Computed values

LuHBrI in P3m1 by r²SCAN+D3(BJ) => electron effective mass 0.89 m_e
Fr4Mg2TeSe3 in Cm by HSE06 hybrid DFT => computed direct gap Eg,dir 2.878 eV
Co2Pt5Ni5 in C2/m by SevenNet-0 (machine-learned potential) => GH 67.42 GPa, Young's modulus (Voigt–Reuss–Hill average) 184.1 GPa, Poisson's ratio (Voigt–Reuss–Hill average) 0.365, longitudinal sound velocity vl (polycrystalline) 4.626 km s⁻¹, polycrystalline transverse sound velocity 2.134 km s⁻¹, Debye temperature (elastic) 304.7 K
Fe3CoAl4 in P4/mmm, under 8 GPa by WC => total magnetic moment per atom 0.2 μ_B/atom
CuCo5 in Cmmm, biaxially strained by +1.5% in the (100) plane by PBEsol+DMFT => largest persistent d-electron local moment in the paramagnet 1.259 μ_B, largest instantaneous d-electron local moment 1.737 μ_B, mass enhancement m*/m 3.078
HgSnSe in P4/nmm by PET-OMat-S (machine-learned potential) (remark: doubtful: it relaxed to a cell whose proportions differ from the given one's by over 8%) => ΔHf -0.3 eV atom⁻¹
CuSbAs2 in I-42d, +1.5% biaxial strain in the (001) plane by SevenNet-0 (machine-learned potential) => strain energy 0.432 meV/atom, average in-plane stress (σxx + σyy)/2 (tensile > 0) 0.215 GPa
CdTe in P63/mmc, under 4 GPa by vdW-DF2 => average volume per atom 35 Å³/atom [observed: CdTe (F-43m) at ambient pressure: volume 34.01 Å³/atom (diffraction)]
K3Tl2AuO2Te in P-4m2 by r²SCAN+D3(BJ)-ATM => average volume per atom 29 Å³/atom
Al3B2Sb5 in I-4m2, biaxially strained by -4.5% in the (001) plane by r2SCAN meta-GGA => average volume per atom 23 Å³/atom
C2HgN2O2 in C2/m by HSE06+D3 => ρ_calc 4.360 g/cm³, ⟨dNN⟩ 1.348 angstrom, cell parameter a 10.56 angstrom, lattice parameter b 3.578 angstrom, unit cell dimension c 5.790 angstrom, interaxial angle β in the conventional cell 97.59 degrees
HgZn3Se4 in I-42m by r2SCAN meta-GGA => c33 81.18 GPa, c44 34.71 GPa, Poisson's ratio (Voigt–Reuss–Hill average) 0.321, longitudinal sound velocity vl (polycrystalline) 3.941 km s⁻¹, polycrystalline transverse sound velocity 2.023 km s⁻¹, Debye temperature (elastic) 233.4 K